First-principles data

Al4SiC4 [P63mc], -3% biaxial strain in the (0001) plane, other dimensions held | CAM-B3LYP | calculated VBM–CBM gap: 5.12 eV; vs experimental value: unstrained Al4SiC4 (hexagonal wurtzite-type Al4SiC4, P63mc): band gap 2.5 eV (phase modulated spectroscopic ellipsometry)
MnN [I4/mmm, No. 139], ε_biax = -1% in the (001) plane | HSE12 | calculated VBM–CBM gap: 0.00 eV